First-principles data

r²SCAN+rVV10 predicts that TiTaSe (space group P4/nmm, no. 129) has a volume of 18.5 Å³/atom.

r²SCANh gives HfTi16Sn7O48 (space group C2/m, no. 12) a calculated band gap with spin-orbit coupling of 3.39 eV, a density of 5.49 g/cm³ and an energy above competing phases of 47 meV/atom.

r2SCAN gives CuInGeSe4 (space group I-4, no. 82) a formation energy of -0.46 eV/atom.

r²SCAN+U, scaled to measurement predicts that CaTa4O11 (space group P6322, no. 182) has an energy of Mn²⁺'s emission from r2SCAN+U of 2.04 eV.

r2SCAN gives Sc3GaO6 (space group Ia-3, no. 206) a density of 4.38 g/cm³ and a cohesive energy of 6.57 eV/atom.

r2SCAN gives Ca2Co2I (space group P63/mmc, no. 194) a shear modulus of 26 GPa and a Young's modulus of 66 GPa.

r2SCAN predicts that a neutral Co monovacancy (V_Co) in FeCo5 (space group Cmmm, no. 65) (cobalt-rich environment) has a formation energy of 1.82 eV.

r2SCAN gives BaCuGa (space group P213, no. 198) a shear modulus of 20 GPa and a Young's modulus of 52 GPa.

r2SCAN predicts that Cu4ZnAl5 (space group P-3m1, no. 164) has a density of 5.22 g/cm³, an energy above competing phases of 19 meV/atom, a cohesive energy of 3.70 eV/atom and a states at Fermi level of 0.25 per eV per atom.

r2SCAN predicts that KBaMg2Si2 (space group P4mm) has a bulk modulus of 32 GPa.

PBEsol gives MgZr2O5 (space group Cmcm, no. 63) a volume of 13.4 Å³/atom.

r²SCAN+rVV10 gives Ge2Se3 (space group P21/c, no. 14) a shear modulus of 11 GPa and a Young's modulus of 27 GPa. In experiments on Ge2Se3 (amorphous), the shear modulus is 8.86 GPa (glass, listed for glass transition range).

r2SCAN predicts that Sr2Ti6O13 (space group C2/m) has a volume of 12.2 Å³/atom. Measurements on it find a volume of 12.38 Å³/atom (diffraction).

r2SCAN predicts that CuPt-ordered GaAlAs2 has a volume of 22.8 Å³/atom.

HSE06 gives CuZn2AlS4 (space group I-4, no. 82) a calculated band gap of 3.05 eV.

r2SCAN gives the (111) surface of Cr5B6 (space group Cmmm) a work function of 5.02 eV.

r2SCAN predicts that the HfNbC2 (02-21) surface (space group R3m, no. 160) has a surface energy of 2.46 J/m2.

HSE06, as a correction to r²SCAN gives the Ba3Nb4O13 (100) surface (space group C2/c, no. 15) (remark: about 0.7 eV more on a face of like energy) an ionisation energy by HSE06 of 7.01 eV and an electron affinity by HSE06 of 1.29 eV.

r²SCAN+rVV10 gives BaTl2Sb (space group P4mm, no. 99) a density of 8.11 g/cm³, an energy above competing phases of 0 meV/atom, a cohesive energy of 3.05 eV/atom and a states at Fermi level of 0.25 per eV per atom.

r2SCAN gives TcFe5Al4 (space group P4/mmm) a volume of 12.7 Å³/atom.

r2SCAN predicts that Li2FePd3 (space group Cmmm, no. 65) has a shear modulus of 46 GPa and a Young's modulus of 121 GPa.

r2SCAN gives the MgCu5 (311) surface (space group F-43m, no. 216) a surface energy of 1.44 J/m2.

r2SCAN gives the (101) surface of Rb8Ta6O19 (space group I4/m) a surface energy of 0.29 J/m2.

r2SCAN gives Ba3V4O13 (space group C2/c, no. 15) an energy of a vacancy of O in a face of 4.35 eV.